DFT results

In₄GaPAs₄ (space group R3m), under uniaxial strain of +2.4% in the [0001] direction by GGA-PBEsol → average lateral strain -0.532 %
InAuP2 (space group P-4m2), on the lattice of InGaP2 by GGA-PBE (remark: without LO-TO splitting) → highest Γ-point phonon frequency 293 1/cm
HfS₂, sheet, ε_biax = -1.5% in plane by LDA (VWN) → calculated lowest direct band-gap energy E_dir 1.870 eV
IrCu (space group P6̄m2) by GGA-PBE → basal-plane ρλ 6.023 10⁻¹⁶ Ω m², ρλ along the c-axis 8.969 10⁻¹⁶ Ω m², Voigt-Reuss-Hill Poisson ratio ν_VRH 0.335, vL (polycrystal) 4.730 km/s, transverse sound velocity vt of the polycrystalline aggregate 2.354 km/s, elastic Debye temperature θD 329.9 K
C15 ZrZn2 (space group Fd-3m) by PET-OMat-S (machine-learned potential) → compression modulus 101 GPa
CrAl₃O₆ (space group R3), under an applied pressure of 6 GPa by SCAN (remark: doubtful) → hole effective mass (harmonic mean over directions) 4.870 m0
TaNbP2 (space group Pmm2) by r²SCAN → density of states N(E) averaged over approximately EF ± 0.4 eV 0.198 states/eV per atom
SrP2Cr2O8 (space group P1) by PBE+U → largest local magnetic moment (spin contribution) 3.750 μB
Ge₃SiO₈ (space group R3̄) by SevenNet-l3i5 (machine-learned potential) → volume 8.6 Å³ per atom
Zn₂AsBr (space group P3m1) by LDA → wavenumber of the lowest-lying optical phonon at the Brillouin zone centre (negative if imaginary) 37.91 1/cm
ScBi₂AlO₆ (space group R3) by PET-OMat-S (machine-learned potential) (remark: without LO-TO splitting) → highest Γ-point phonon frequency 671 1/cm
Ta₂NbC₃ (space group C2/m), ordered, space group C2/m by GGA-PBE → mass density 12.11 g/cm3, average nearest-neighbor distance 2.232 Å, unit-cell parameter a 5.482 Å, unit-cell edge length b 9.496 Å, c-axis lattice parameter 5.484 Å, interaxial angle β in the conventional cell 109.4 °
WCrGe₂Si₂ (space group Amm2) by LDA (remark: doubtful) → density of states N(E) averaged over approximately EF ± 0.2 eV 0.161 states/eV per atom
Pt₃NiAl₄ (space group R3) by LAK (remark: doubtful: it includes the strain energy of another functional's geometry) → heat of formation -0.97 eV atom⁻¹
LaAlO₃ (space group P3m1) by GW (G₀W₀@PBE) → calculated lowest direct band-gap energy E_dir 3.832 eV; vs experiment: LaAlO3 (R-3c): band gap 5.6 eV (single crystal, optical measurement)
BePtSe3 (space group Cmcm), at 4 GPa by PBE+rVV10L → density of states N(E) averaged over approximately EF ± 0.2 eV 0.248 states/eV per atom
TaNb₃N₄ (space group R3̄m), under an applied pressure of 5 GPa by r²SCAN → volume 10.6 Å³ per atom
YSc2InN4 (space group I-4m2) by SevenNet-l3i5 (machine-learned potential) → shear modulus (VRH average) 101.4 GPa, modulus of elasticity (Hill average) 254.4 GPa, elastic modulus C11 300.0 GPa, elastic modulus C12 101.5 GPa, elastic modulus C13 113.5 GPa, elastic modulus C33 300.5 GPa
YIn₄N₅ (space group R3̄m) by LDA (remark: doubtful) → hole effective mass (harmonic mean over directions) 0.422 m0
NaCl-type LaN by PET-OMAD-S (machine-learned potential) → shear modulus (VRH average) 51.78 GPa, modulus of elasticity (Hill average) 141.2 GPa, elastic modulus C11 243.2 GPa, elastic modulus C12 137.6 GPa, elastic modulus C44 51.13 GPa, Voigt-Reuss-Hill Poisson ratio ν_VRH 0.364
Cu₂OSe (space group P3m1) by LDA → mass density 6.509 g/cm3, average nearest-neighbor distance 1.992 Å, unit-cell parameter a 3.516 Å, c-axis lattice parameter 15.87 Å, mean first-shell distance at the O site 2.006 Å
VMnNiSi (space group F4̄3m), under an applied pressure of 16 GPa by GGA-PBE → mean carrier speed at the Fermi energy 1.740 10⁵ m/s, electron spin polarization in an energy window around EF 14.52 %, largest local magnetic moment (spin contribution) 0.626 μB
Ta₂Nb₃N₅ (space group P6̄m2), (0001)-plane biaxial strain: -2.25%, cell clamped out of plane by GGA-PBE (remark: doubtful) → density of states N(E) averaged over approximately EF ± 0.2 eV 0.064 states/eV per atom
HgZn₇S₆Te₂ (space group P3m1) by SevenNet-0 (machine-learned potential) → wavenumber of the lowest-lying optical phonon at the Brillouin zone centre (negative if imaginary) 20.33 1/cm